NaIn5Se4S4 (No. 216) | r²SCAN+rVV10 | shear modulus 13 GPa | Young's modulus 35 GPa
Ca3AsCl3 (Pm-3m) | DFT (r2SCAN) | shear modulus 28 GPa | Young's modulus 69 GPa
V2BeP (No. 38), non-spin-polarized | DFT (r2SCAN) | shear modulus 127 GPa | Young's modulus 315 GPa
full-Heusler ScNi2Sn | DFT (r2SCAN) | shear modulus 59 GPa | Young's modulus 155 GPa
Ti3FeBe3Si2 (No. 189) | DFT-PBE | shear modulus 100 GPa | Young's modulus 243 GPa
Ca3Ni7B2 (No. 166) | DFT-PBE | shear modulus 54.7 GPa | Young's modulus 140 GPa
BaBe3O4 (P6322) | DFT (r2SCAN) | shear modulus 81 GPa | Young's modulus 205 GPa
Li2MnO2F (No. 12) | r²SCAN+U | shear modulus 64 GPa | Young's modulus 158 GPa
Ta2VPN (No. 63) | DFT (r2SCAN) | shear modulus 118 GPa | Young's modulus 305 GPa
Fr2CuIr(CN)6 (Fm-3m) | r²SCAN+rVV10 | shear modulus 2 GPa | Young's modulus 7 GPa
ScWB4 (No. 71) | DFT (r2SCAN) | shear modulus 231 GPa | Young's modulus 539 GPa
Ni3PtSi2 (No. 189), non-spin-polarized | DFT (r2SCAN) | shear modulus 61 GPa | Young's modulus 168 GPa
germanium(II) fluoride (No. 19) | r²SCAN+rVV10 | shear modulus 12 GPa | Young's modulus 29 GPa
CoNiAlSi (P21) | DFT (r2SCAN) | shear modulus 113 GPa | Young's modulus 285 GPa
LuNi3B2 (P6/mmm) | DFT (r2SCAN) | shear modulus 107 GPa | Young's modulus 274 GPa
MgAlO(PO4) (No. 15) | DFT (r2SCAN) | shear modulus 108 GPa | Young's modulus 265 GPa
Cs3Au3Bi2 (No. 166) | r²SCAN+rVV10 | shear modulus 7 GPa | Young's modulus 20 GPa
ScPtAl2 (No. 63) | DFT (r2SCAN) | shear modulus 65 GPa | Young's modulus 165 GPa
Th3P4-type trizirconium tetranitride | DFT (r2SCAN) | shear modulus 110 GPa | Young's modulus 277 GPa [measured: Zr3N4 (Pnma): Young's modulus 171.5 GPa (film, mean of five paired hardness and modulus readings)]
ilmenite-type potassium metaantimonate | r²SCAN+rVV10 | shear modulus 38 GPa | Young's modulus 99 GPa
NaCuMn2O6 (No. 8) | r²SCAN+rVV10 | shear modulus 40 GPa | Young's modulus 103 GPa
LaMgCu (No. 189) | DFT-PBE | shear modulus 15 GPa | Young's modulus 42 GPa
KSiBO4 (No. 166) | r²SCAN+rVV10 | shear modulus 60.2 GPa | Young's modulus 151 GPa
LiIr2Al (Fm-3m) | DFT (r2SCAN) | shear modulus 96 GPa | Young's modulus 249 GPa